compound  space group  system  method  remark  result  lab value
BCo₃Hf  Pm-3m  -  DFT-HSE06  -  formation energy from the elements -0.1 eV atom⁻¹  -
CaF₆Pb₂  Immm  -  N12  -  orientationally averaged electronic relative permittivity ε_r,∞ 2.843; directionally averaged long-wavelength refractive index 1.686  -
Gd2BiO2  I4/mmm  -  BEEF-vdW  -  total magnetic moment per atom 2.8 μ_B/atom  -
BiBr₆Cs₂Li  Fm-3m  -  DFT-HSE06  -  calculated minimum direct band gap 4.120 eV  -
CrWCl6  R-3  -  DFT-HSE06  not the ground state  total magnetic moment per atom 0.0 μ_B/atom  -
fcc elemental silver  -  -  AM05  -  electronic density of states near the Fermi level (within about 0.2 eV) 0.262 states/eV per atom; average band velocity magnitude at E_F 14.22 10⁵ m/s; direction-averaged Drude plasma frequency 9.203 eV; mean ρ_0 × λ over crystal directions 8.368 10⁻¹⁶ Ω m²  plasma energy 8.81 eV
BiIZn  Cmcm  +1.6% [001] uniaxial strain, lateral dimensions fixed  DFT (LDA)  -  wavenumber of the lowest-lying optical phonon at the Brillouin zone centre (negative if imaginary) 13.12 cm^-1  -
BiTaO4  Cmc21  -  HISS  -  calculated minimum direct band gap 5.015 eV  BiTaO4 (P-1): band gap 3.06 eV (powder, UV-vis diffuse reflectance)
CrF₆Ni  R-3  -  r2SCAN+rVV10  -  V/N 11 Å^3/atom  -
BaFeP₂Rh  I-4m2  -  PET-OMat-S (machine-learned potential)  -  bulk modulus B_0 78 GPa  -
Ag₃Ca₂Ge₄Mn  C222  -  SevenNet-l3i5 (machine-learned potential)  -  bulk modulus B_0 61 GPa  -
C₂NZr₃  P-3m1  -  MACE-MPA-0 (machine-learned potential)  -  Hill shear modulus 182.6 GPa; polycrystalline Young's modulus (Hill) 445.3 GPa; C11 508.4 GPa; C12 145.2 GPa; C13 145.8 GPa; C33 488.3 GPa  -